ferroelectric LiTaO₃ (112̄0) surface (R3c, rhombohedral), 5.1 Å thick layer
functional: PBEsol
VBM depth below vacuum: 6.4 eV

monoclinic MgCdZn₆O₈ (Cm, monoclinic)
functional: r2SCAN
Cd–neighbour distance averaged over the 4 closest atoms: 2.164 Å
Mg–neighbour distance averaged over the 4 closest atoms: 1.973 Å

tetragonal AgCuIn₂S₄ (100) surface (I4̄, tetragonal), 11.2 Å thick layer
functional: HSE06
electron affinity (EA): 3.9 eV

tetragonal Cs₂Cd₂I₅Br (I4/mmm, tetragonal)
functional: r2SCAN
mass density: 4.841 g/cm³
average nearest-neighbor distance: 3.165 Å
lattice parameter a: 8.461 Å
unit cell dimension c: 11.55 Å
Br–neighbour distance averaged over the 2 closest atoms: 2.798 Å
I–neighbour distance averaged over the 2 closest atoms: 2.989 Å

orthorhombic Ti₂TaNiPd₂Ge₃ (Amm2, orthorhombic)
functional: PET-OMat-S (machine-learned potential)
G_VRH: 57.81 GPa
isotropic Young's modulus in the Voigt–Reuss–Hill (VRH) scheme: 154.7 GPa
highest Γ-point phonon frequency of the simulation cell: 266.4 cm⁻¹
energy of mixing ΔE_mix (reference states: Ti₂TaPd₃Ge₃ and Ti₂TaNi₃Ge₃, both in space group Amm2): 0.672 meV/atom
Poisson's ratio ν_H in the Hill approximation: 0.338
longitudinal sound speed in the polycrystalline material: 5.060 km/s

Sb4Se3S3, sheet
functional: PBEsol+D3(BJ)
remark: doubtful
electron affinity (EA): 4.4 eV

monoclinic TeSe₁₁ (C2, monoclinic)
functional: r2SCAN+rVV10+SOC
remark: doubtful: it includes the strain energy of another functional's geometry
formation enthalpy: 0.0 eV atom⁻¹

monoclinic K₂Ag₄Cl₄IBr (Pm, monoclinic)
functional: HSE06@PBE
theoretical bandgap energy: 3.2 eV

tungstenite (WS₂) (P6₃/mmc, hexagonal), nanosheet, 3L
functional: r2SCAN+rVV10
electron affinity (EA): 4.0 eV
measured: WS2 (R3m): electron affinity 3.62 eV (film, 1 layer, inverse photoemission with UPS)

TiSn3S6Se2 (Cm), neutral Sn vacancy (next to 5 S and 1 Se), 24-atom cell, from the pure elements
functional: MACE-MPA-0+D3(BJ) (machine-learned potential)
ΔE_f: 2.9 eV

rhombohedral Ga₂NP (112̄0) surface (R3m, rhombohedral), 7.1 Å thick layer
functional: PBE
theoretical bandgap energy: 1.0 eV

SnGe3 (Pmn21), (100) surface, 6.3 Å film, hydrogen-capped
functional: LDA
electron affinity (EA): 3.3 eV

rhombohedral GaAlP₂ (R3m, rhombohedral), tellurium at the phosphorus position (next to 3 Al and 1 Ga), +4.5% biaxial strain in the (0001) plane (cubic {111}), 1 in 14 substituted
functional: PBEsol
lattice parameter a: 4.031 Å
unit cell dimension c: 18.57 Å
mean distance between the dopant and its 4 nearest neighbours: 2.706 Å
change in cell volume per atom: 0.396 %

Mg2TiGeO6 (R3), Ga substituting for Ge, 1 in 4
functional: PET-OMat-S (machine-learned potential)
energy of substitution: 1.0 eV

orthorhombic In₃P₂As (Imm2, orthorhombic)
functional: HSEsol
theoretical bandgap energy: 0.9 eV

W3MoS8 (Imm2), neutral S vacancy (site 4 of 4), 24-atom cell, from the pure elements
functional: vdW-DF-cx
ΔE_f: 3.6 eV